optB88-vdW run on (010)-oriented monoclinic ordered AlP0.25As0.5Sb0.25 surface (space group Cm), 6.1-Å-thick slab finished: E_vac − E_CBM = 4.82 eV
PW91 run on (11-20)-oriented beta-NaS surface, 11.1-Å-thick slab finished: E_vac − E_CBM = 2.87 eV
PBEsol run on (11-20)-oriented trigonal C2Si surface (space group P3m1), 8.8-Å-thick slab finished: E_vac − E_CBM = 4.89 eV
vdW-DF-cx run on rhombohedral Sb2Se2Te (space group R3m), 2D sheet, 2L (remark: doubtful) finished: E_vac − E_CBM = 5.24 eV
PBE run on (10-11)-oriented trigonal Cd2BaSb2 surface (space group P-3m1), 7.5-Å-thick slab finished: E_vac − E_CBM = 3.11 eV
HSE06 run on MoSTe, neutral Te-on-S antisite in a sheet, 36-atom cell (remark: doubtful) finished: E_vac − E_CBM = 3.27 eV
PBE run on α-cristobalite SiO2 (space group P43212), (001) surface, 7.0 Å film finished: E_vac − E_CBM = 4.62 eV [experimental value: SiO2 (amorphous): electron affinity = 0.9 eV (300 K, approximate)]
PBEsol run on (001)-oriented monoclinic Hg2P3Cl surface (space group C2/c), 3.7-Å-thick slab finished: E_vac − E_CBM = 3.45 eV
r2SCAN+D4 run on In3NP2 (space group P3m1), (11-20) surface, 5.9 Å film finished: E_vac − E_CBM = 4.42 eV
r2SCAN+rVV10 run on V2O5, (010)-oriented film, around 12 angstroms thick, outermost oxygen swapped out for sulfur finished: E_vac − E_CBM = 5.67 eV
HSE03 run on (010)-oriented gamma-AlH3 surface, 7.3-Å-thick slab (remark: doubtful: the cells may differ in a second way, such as a distortion that only some of them made, so their differences needn't come from the stated change) finished: E_vac − E_CBM = 4.07 eV
PBE run on Ge4H, sheet, with Cl for the outermost H finished: E_vac − E_CBM = 5.90 eV
PBEsol+D3(BJ) run on rhombohedral Tl2O (space group R-3m), 2D sheet, 4L finished: E_vac − E_CBM = 3.81 eV
PBE+D3(BJ) run on Sn5S9Se (space group Cm), sheet, 2 layers (remark: doubtful) finished: E_vac − E_CBM = 5.29 eV
r2SCAN run on (010)-oriented monoclinic Ga3InAl2Sb6 surface (space group Cm), 13.1-Å-thick slab finished: E_vac − E_CBM = 3.98 eV
LDA run on tetragonal PbO, 2D sheet, 2L finished: E_vac − E_CBM = 2.88 eV
LDA run on (110)-oriented zinc-blende CdS surface, 12.4-Å-thick slab finished: E_vac − E_CBM = 4.84 eV [experimental value: CdS (P63mc): electron affinity = 4.5 eV (approximate value)]
PBE+D3 run on (110)-oriented zinc-blende InSb surface (space group F-43m), 4.7-Å-thick slab finished: E_vac − E_CBM = 3.53 eV [experimental value: electron affinity = 4.59 eV (single crystal, (110) face, photoelectric threshold minus gap)]
HSE06@PBE run on W2S3Te (space group Pmn21), sheet, 2 layers (remark: doubtful) finished: E_vac − E_CBM = 2.94 eV
rSCAN run on (0001)-oriented hexagonal-diamond Ge surface (space group P6_3/mmc), 6.7 Å thick hydrogen-passivated film finished: E_vac − E_CBM = 4.11 eV
PBEsol run on Ga2In4Se3S3, 2D sheet (remark: doubtful) finished: E_vac − E_CBM = 4.28 eV
vdW-DF2 run on beta-Ga2O3 (space group C2/m), (100) surface, 11.9 Å film finished: E_vac − E_CBM = 5.27 eV [experimental value: electron affinity = 4 eV (single crystal, (100) face, photoemission spectroscopy)]
PBE run on (11-20)-oriented rhombohedral BaGeF6 surface (space group R-3m), 11.2-Å-thick slab finished: E_vac − E_CBM = 3.46 eV
PBE+D3(BJ) run on 3R-MoSSe (space group R3m), 2D sheet, number of layers: 1 (remark: doubtful) finished: E_vac − E_CBM = 3.58 eV